Simulation summary

CeCo3B2 in P6/mmm, +3% biaxial strain in the (0001) plane, other dimensions held
functional: r2SCAN
D(E) averaged from about 0.2 eV below to about 0.2 eV above E_F: 0.583 states/eV per atom
strain energy per atom: 27.86 meV/atom
⟨σ_∥⟩ (tension positive): 13.13 GPa

HfZr4Zn in P4/mmm, -0.75% biaxial strain in the (100) plane
functional: PBEsol
cell volume per atom: 20.6 Å3/atom

Ga2AlB2As5 in Cm
functional: r2SCAN
cell volume per atom: 18.9 Å3/atom

Ba4TiRuO8 in Cmmm, uniaxial ε_[010] = -1.5%, ε_⊥ = 0
functional: LDA
D(E) averaged from about 0.4 eV below to about 0.4 eV above E_F: 0.267 states/eV per atom
DOS spin polarization near E_F: -82.98 %
highest spin moment of any atom: 1.249 μB

Ti3IrNi3Si5 in R3m, ε_biax = +1% in the (0001) plane
functional: PBEsol
cell volume per atom: 14.7 Å3/atom

In4Ga3AlAs8 in P-4m2, under uniaxial strain of -1.5% in the [110] direction
functional: r2SCAN
cell volume per atom: 25.4 Å3/atom

Sn2Ge3Se3Te2 in R-3m
functional: PET-MAD-S 1.6 (machine-learned potential)
lowest Γ-point phonon frequency excluding acoustic modes (imaginary reported as negative): -88.92 1/cm

Ni2Cu4Al in R3m, (0001)-plane biaxial strain: -2.4%, cell clamped out of plane
functional: HSE06
remark: doubtful
DOS spin polarization near E_F: -10.98 %
highest spin moment of any atom: 1.052 μB

Ruddlesden-Popper Sr2TiO4 in I4/mmm
functional: PBEsol
remark: without LO-TO splitting
maximum zone-center phonon frequency (no LO-TO splitting): 557 1/cm
experiment: highest zone-centre phonon 578 cm⁻¹ (powder, Raman)

Ni3Sn4 in C2/m
functional: r2SCAN
shortest Sn–neighbor distance in the first coordination shell: 2.534 Å
longest center-to-vertex distance in the Sn coordination polyhedron: 2.943 Å

NbTiCo10 in R-3
functional: BEEF-vdW
remark: doubtful
net spin moment: 0.97 μ_B/atom

C4H8N10S8 in P-1
functional: RS-DDH
calculated band gap: 2.24 eV

PdNiAu6 in I4/mmm
functional: PET-OMat-S (machine-learned potential)
polycrystalline shear modulus in the Voigt-Reuss-Hill approximation: 19.88 GPa
E_VRH: 57.00 GPa
C11: 168.0 GPa
C12: 119.1 GPa
C13: 142.4 GPa
C33: 156.0 GPa

Au2Ge3 in P6_3/mmc
functional: HSE06
calculated band gap: 0.00 eV

AuCu2Mg in I-4m2
functional: BEEF-vdW
E_form: -0.21 eV/atom

ZrCoGe in Pnma, under uniaxial strain of -1% in the [010] direction
functional: PBEsol
D(E) averaged from about 0.4 eV below to about 0.4 eV above E_F: 0.718 states/eV per atom
strain energy per atom: 0.825 meV/atom
uniaxial normal stress (compression negative): -1.845 GPa

Zr2TaCu3 in P4/mmm
functional: HSE06
calculated band gap: 0.00 eV

SrCu2O3 in Pmmn, under uniaxial strain of -3% in the [001] direction
functional: PET-OMat-S (machine-learned potential)
strain energy per atom: 3.794 meV/atom
uniaxial normal stress (compression negative): -2.982 GPa

Ca2Ir4ZnGe3 in P-4m2
functional: PBEsol
E_form: -0.59 eV/atom

BaRh3Cu2 in P6/mmm
functional: TM
cell volume per atom: 17.0 Å3/atom

Sc2Ru4GaSn in P4/mmm
functional: AM05
D(E) averaged from about 0.2 eV below to about 0.2 eV above E_F: 1.132 states/eV per atom

WMn2InB4 in Pmmm
functional: BEEF-vdW
net spin moment: 0.38 μ_B/atom

wurtzite HgTe
functional: r2SCAN
remark: without LO-TO splitting
maximum zone-center phonon frequency (no LO-TO splitting): 134 1/cm
experiment: HgTe (zinc blende, F-43m): highest zone-centre phonon 116 cm⁻¹ (film, 1.5 K, resonant Raman scattering)

C6Br6 in P2_1/c, ε_biax = +0.75% in the (100) plane
functional: r2SCAN+D3(BJ)-ATM+SOC
calculated band gap: 2.75 eV

CsRb2I3Br6 in C2/m
functional: mBEEF
calculated band gap: 2.47 eV

SnSe2 in R-3m
functional: rev-vdW-DF2
remark: doubtful: the gap is so narrow that the bands may be crossed or inverted
calculated band gap: 0.02 eV
experiment: SnSe2 (P-3m1): band gap 1.0 eV (n-type)

Sb2O3 in P2_1/m, under 2 GPa pressure
functional: rev-vdW-DF2
remark: doubtful
m_e*: 0.65 m0

V2CrSi6 in C222, ε_biax = +1% in the (100) plane
functional: PET-OMat-S (machine-learned potential)
strain energy per atom: 3.180 meV/atom
⟨σ_∥⟩ (tension positive): 4.060 GPa

In5Br4I in C2/m, +1.2% shear strain between [001] and [010]
functional: r2SCAN
remark: doubtful
hole effective mass (harmonic mean over directions): 0.304 m0

CoAg2Cu2Al5 in Cm
functional: r2SCAN
unit-cell edge length a: 12.35 Å
b-axis lattice constant: 4.122 Å
length of lattice vector c: 6.935 Å
density ρ: 6.004 g/cm^3
mean NN distance: 2.475 Å
β (conventional cell): 122.8 °

CsGeBiI6 in P312
functional: HSE06
E_form: -0.80 eV/atom

CuAg3V4O12 in Immm, ε_biax = -3% in the (001) plane
functional: PBEsol
longest center-to-vertex distance in the Cu coordination polyhedron: 1.961 Å
(001) out-of-plane strain: 3.196 %